Simulation summary

revPBE+D3 run on double perovskite Ca₂AlTaO₆ finished: calculated least direct gap = 4.43 eV
r2SCAN0 run on bertrandite Be₄Si₂O₇(OH)₂ finished: calculated least direct gap = 9.21 eV
B3LYP run on CsTbCdSe₃ (space group Cmcm), at the r2SCAN+rVV10 geometry (remark: 4f levels left out) finished: calculated least direct gap = 3.43 eV; vs measured: band gap 2.6 eV (single crystal, (001) face)
HSE06 with spin-orbit coupling run on red bronze KMo₃O₉ (space group C2/m), using the r²SCAN-relaxed structure finished: calculated least direct gap = 1.06 eV
DFT-HSE06 run on SrIn₂As₂ (space group P6₃/mmc) finished: calculated least direct gap = 0.19 eV
r2SCANh run on BiSbTeSe2 (space group R3m) finished: calculated least direct gap = 1.04 eV; vs measured: BiSbTeSe2 (alloy, R-3m): band gap 0.16 eV (300 K, onset of infrared transmittance)
AM05 run on NaSmP₂S₆ (space group P2₁/c) (remark: 4f levels left out) finished: calculated least direct gap = 2.86 eV
r2SCAN0 run on 2H-SnS₂ (space group P-3m1), at the r2SCAN+rVV10 geometry finished: calculated least direct gap = 3.64 eV; vs measured: smallest direct gap 2.88 eV (CdI2 type, single crystal, forbidden direct transitions, optical absorption)
r2SCAN0 run on Li₃NiCoMnO₆ (space group C2) finished: calculated least direct gap = 4.79 eV
CAM-B3LYP run on LaCuOSe (space group P4/nmm), using the r²SCAN-relaxed structure finished: calculated least direct gap = 5.53 eV; vs measured: band gap 2.82 eV
B3LYP run on Sr₂Si₅N₈ (space group Pmn2₁), using the r²SCAN-relaxed structure finished: calculated least direct gap = 4.95 eV; vs measured: optical gap 4.4 eV (approximate, reflection spectrum)
revTPSS run on PbCrO4 (space group P21/c) finished: calculated least direct gap = 1.93 eV; vs measured: band gap 2.3 eV (monazite, monoclinic P21/n, optical absorption)
r2SCAN+D3 run on body-centered cubic Ag₃PO₄ finished: calculated least direct gap = 0.73 eV
B3LYP run on Cd₁₂Ge₁₇B₈O₅₈ (space group P-4), using the r²SCAN-relaxed structure finished: calculated least direct gap = 4.27 eV
PBE0 run on kesterite Cu₂ZnGeSe₄ finished: calculated least direct gap = 1.78 eV; vs measured: band gap 1.38 eV (powder, diffuse reflectance)
vdW-DF2 run on α-Ag₃VO₄ finished: calculated least direct gap = 1.21 eV
G₀W₀@r2SCAN run on CsGeB₃O₇ (space group Pna2₁), using the r²SCAN-relaxed structure finished: calculated least direct gap = 8.30 eV; vs measured: band gap 5.76 eV
r2SCAN0 run on 1T-PtS₂ finished: calculated least direct gap = 3.02 eV
DFT-HSE06 run on BaHgSe₂ (space group Pmc2₁), at the r2SCAN+rVV10 geometry finished: calculated least direct gap = 1.62 eV; vs measured: band gap 1.56 eV (optical diffuse reflectance spectroscopy)
optB86b-vdW run on CoP2 (space group P21/c) finished: calculated least direct gap = 0.47 eV; vs measured: band gap 0.34 eV (powder, temperature dependence of resistivity)
HSEsol run on Cs3Bi2Br9 (space group P-3m1) finished: calculated least direct gap = 3.13 eV; vs measured: band gap 2.5 eV
r2SCAN0 run on rhombohedral Sb₂Te₃, at the r2SCAN+rVV10 geometry finished: calculated least direct gap = 1.00 eV
HSEsol run on HoVO4 (space group I41/amd) (remark: 4f levels left out) finished: calculated least direct gap = 4.57 eV; vs measured: band gap 3.79 eV (optical absorption)
HSEsol run on rutile NiF₂ (space group P4₂/mnm) finished: calculated least direct gap = 5.73 eV; vs measured: band gap 9.0 eV
revTPSS run on ZrSeS (space group P3m1) finished: calculated least direct gap = 1.33 eV
PBE0 run on EuBiW₂O₉ (space group Pnma) finished: calculated least direct gap = 3.57 eV
vdW-DF2 run on cubic Hf3N4 (space group I-43d) finished: calculated least direct gap = 1.26 eV; vs measured: band gap 2.05 eV (soft X-ray absorption and emission spectroscopy)
PBE0 run on tetragonal zircon BiVO₄ (space group I4₁/amd) finished: calculated least direct gap = 4.58 eV
QSGW run on Li₂O (space group Fm-3m), using the r²SCAN-relaxed structure finished: calculated least direct gap = 10.60 eV
r2SCAN+D4 run on C-type Dy₂O₃ (remark: 4f levels left out) finished: calculated least direct gap = 4.55 eV; vs measured: band gap 4.8 eV
revTPSS run on BaCuSF (space group P4/nmm) finished: calculated least direct gap = 1.60 eV; vs measured: optical gap 3.2 eV (at about 300 K)
G₀W₀@PBE run on P₂Se₅ (space group P2₁/c), at the r2SCAN+rVV10 geometry finished: calculated least direct gap = 2.11 eV